We ran PBE+D3(BJ) on a free-standing 2D crystal of Sb4Se5S (Pmn21) (2 layers) and found that its mean distance to the nearest neighbour is 2.641 Å, its height between the outermost atoms is 11.35 Å and its mean spacing of the layers is 6.016 Å.

When the (111) surface of Co3Cu (Pm-3m) (4.1 Å film) is calculated with GGA-PBE, the mean distance to the nearest neighbour is 2.400 Å, the distance between the film's outermost nuclei is 2.305 Å and the shortest distance between two atoms is 2.360 Å.

As measured, In0.75Ga0.25P (P63mc) has a band gap of 1.6 eV (nanostructure, 10 K, photoluminescence assigned to band-to-band emission). We ran GW (G0W0 from PBE) on GaIn3P4 (P-43m) and found that its calculated band gap is 1.09 eV.

We ran DFT-LDA on YAu4Ag (F-43m) and found that its density of states within about 0.4 eV of the Fermi level is 0.471 states/eV per atom.

When a PtCs2H3F3(110) slab (Fmm2) (12.4 Å film) is calculated with HSE, the calculated band gap is 3.89 eV.

We ran GGA-PBE on WRb4SeO6 (P3) (remark: doubtful: it includes the strain energy of another functional's geometry) and found that its formation energy is -1.59 eV per atom.

We ran MACE-MPA-0 (machine-learned potential) on a neutral Co-on-Al antisite (next to 6 Al, 4 Co and 4 Ir) in IrCoCuAl3 (P4mm) (24-atom cell, from the pure elements) and found that its formation energy is 1.68 eV.

We ran DFT-LDA on V_Se^{0} (site 3 of 4) in 4H-NbSe2 (36-atom cell) (remark: doubtful) and found that its density of states within about 0.4 eV of the Fermi level is 0.688 states/eV per atom.

When the (0001) surface of rhombohedral Sb (R-3m) (3.7 Å film) is calculated with GGA-PBE, the ionization energy is 5.02 eV.

Experimentally, ZnSe (F-43m) has a band gap of 2.6 eV (300 K). We ran HSE06@PBE on 4H-ZnSe and found that its calculated smallest direct gap is 2.337 eV.

We ran r²SCAN on Si_Sb (next to 4 Al) in Al2GaSb3 (I-4m2) (1 in 15) and found that its lattice constant a is 4.348 Å, its lattice constant c is 18.31 Å, its mean distance from the doped site to its 4 nearest neighbours is 2.454 Å and its change in volume per atom is -1.709 %.

We ran GGA-PBE on NbTaLi2O6 (R-3) (remark: doubtful: it includes the strain energy of another functional's geometry) and found that its formation energy is -2.61 eV per atom.

When a TiHfO4(010) slab (P21/m) (5.8 Å film) is calculated with GGA-PBE, the electron affinity is 3.40 eV.

We ran PBE+D3(BJ) on SnHfSe3Te (P3m1) and found that its formation energy is -0.72 eV per atom.

When a (010) film of ZrSiN2F2 (about 7 Å thick (on the ordered crystal's own axes)) is calculated with GGA-PBEsol, the electron affinity is 3.24 eV.

When Cu2Ga2SeS3 (I4/mmm) is calculated with GGA-PBEsol, the formation energy is -0.33 eV per atom.